Simulation summary

BaNiIrSi2 in I-4m2 / PET-OMat-S (machine-learned potential) (remark: without LO-TO splitting) / highest zone-center phonon frequency 377 cm-1
Ti₆W₅Rh in Immm / SevenNet-l3i5 (machine-learned potential) / volume 16 Å³/atom
K₂VCl₅Br in I4mm / vdW-DF2 / density of states within about 0.2 eV of the Fermi level 0.677 states/eV per atom / spin polarisation near the Fermi level 100 % / largest spin moment on one atom 1.050 μB
SrCoSb in P6₃/mmc, in the SrPdSb lattice / HSE06 hybrid DFT / largest spin moment on one atom 2.051 μB
Mo2Ru3 in P3m1, at 12 GPa / DFT (PBEsol) / volume 14 Å³/atom
Pd₂CuGa in P4/mmm, (001)-plane biaxial strain: +0.8% / r2SCAN meta-GGA / density of states within about 0.2 eV of the Fermi level 0.189 states/eV per atom / mean Fermi velocity 6.518 10⁵ m/s / energy relative to the unstrained cell 0.867 meV/atom / mean in-plane stress, positive in tension 1.318 GPa
WSSe, 2D sheet / HSE06@PBE / calculated band gap 2.2 eV
InSbTe₂ in R3m / optB88-vdW / density of states within about 0.2 eV of the Fermi level 0.062 states/eV per atom
Mo₃VS₈ in P-6m2 / DFT (PBEsol) / density of states within about 0.4 eV of the Fermi level 0.182 states/eV per atom / spin polarisation near the Fermi level -11.89 % / largest spin moment on one atom 0.561 μB
Te2SeSO8 in Cm, -0.8% uniaxial strain along [100] / r2SCAN meta-GGA / volume 15 Å³/atom
KTlAu₂I₄ in I222, (010)-plane biaxial strain: -1.2% / r2SCAN meta-GGA / hole mass (harmonic mean over directions) 2.351 m_e / energy relative to the unstrained cell 0.607 meV/atom / mean in-plane stress, positive in tension -0.191 GPa
Sc₅HfCu₄ in P4/mmm / DFT (PBEsol) / density of states within about 0.2 eV of the Fermi level 0.810 states/eV per atom / shear modulus (Hill average) 45.91 GPa / Young's modulus (Hill average) 118.3 GPa / elastic constant C11 147.7 GPa / elastic constant C12 65.31 GPa / elastic constant C13 67.73 GPa
tritin tetroxide in P2₁/c, (100)-plane biaxial strain: -3% / rev-vdW-DF2 / energy relative to the unstrained cell 14.89 meV/atom / mean in-plane stress, positive in tension -4.556 GPa
Sc₂Ge₂O₅ in P-3m1 / SG4 / median energy of the optical transitions 4.524 eV
Gd3O in P6322 / PBEsol+U / density of states within about 0.2 eV of the Fermi level 0.858 states/eV per atom / spin polarisation near the Fermi level -22.57 % / largest spin moment on one atom 7.089 μB
Sr4Rh2Au2CN in I4/mmm / DFT (PBEsol) / elastic constant C33 298.7 GPa / elastic constant C44 21.90 GPa / Poisson's ratio (Hill average) 0.286 / longitudinal speed of sound in a polycrystal 4.037 km/s / transverse speed of sound in a polycrystal 2.211 km/s / elastic Debye temperature 263.3 K
Ru₂Co₃Ga in Cmmm / vdW-DF-cx / calculated band gap 0.0 eV
TiCr₂Pt₉ in P4/mmm / MACE-MPA-0 (machine-learned potential) / bulk modulus 242 GPa
FeNiPt6 in I4/mmm / MACE-MPA-0 (machine-learned potential) / volume 15 Å³/atom
CaRuPb2O6 in R-3, R-3 order with 50% unlike pairs / HSE06 hybrid DFT / largest spin moment on one atom 1.722 μB
U₃Si₂B₂ in I4/mmm / r2SCAN meta-GGA / calculated band gap 0.0 eV
Hg₃Zn₃Se₅Te in P3m1 / SevenNet-l3i5 (machine-learned potential) / volume 28 Å³/atom
Ba₂SH₂ in I4/mmm, in the Ra₂SH₂ lattice / SCAN0 / calculated smallest direct gap 4.181 eV / median energy of the optical transitions 7.781 eV
neptunium diboride in P6/mmm / DFT (PBEsol) / volume 10 Å³/atom; vs experiment: volume 11.49 Å³/atom (diffraction)
ordered Sr₀.₅Ca₀.₅TiN₂ in P4mm / r2SCAN meta-GGA (remark: doubtful) / mean electron effective mass 0.31 m_e
Pb4SnS3Se2 in I4/mmm, -1% uniaxial strain along [110] / HSE06 hybrid DFT / calculated band gap 0.4 eV
ReFe in Pmma, in the MnFe lattice / DFT (PBEsol) / mean distance to the nearest neighbour 2.377 Å / mean distance from the Re site to its 12 nearest neighbours 2.428 Å
HfTi4S10 in P-3m1, -1.5% biaxial strain in the (0001) plane / r2SCAN+D3(BJ) / lattice constant a 3.402 Å / lattice constant c 28.75 Å / density 3.979 g/cm³ / mean distance to the nearest neighbour 2.430 Å / shortest distance from Hf to its first shell of neighbours 2.488 Å / longest distance from Hf to its first shell of neighbours 2.488 Å
alpha-tantalum hemicarbide in P-3m1, +3.38% shear deformation between [1-100] and [0001] / MS2 / mean Fermi velocity 4.264 10⁵ m/s
LaZrNO₂ in Imma / r2SCAN meta-GGA (remark: doubtful) / hole mass (harmonic mean over directions) 0.524 m_e
TiMnCoGa in F-43m, (001)-plane biaxial strain: -2.4% / r2SCAN meta-GGA (remark: doubtful) / net magnetic moment 1.1 μB/atom
Hf₂NiCu₃AlGa in P3m1, at p = 7.5 GPa / vdW-DF3-opt2 / density of states within about 0.4 eV of the Fermi level 0.423 states/eV per atom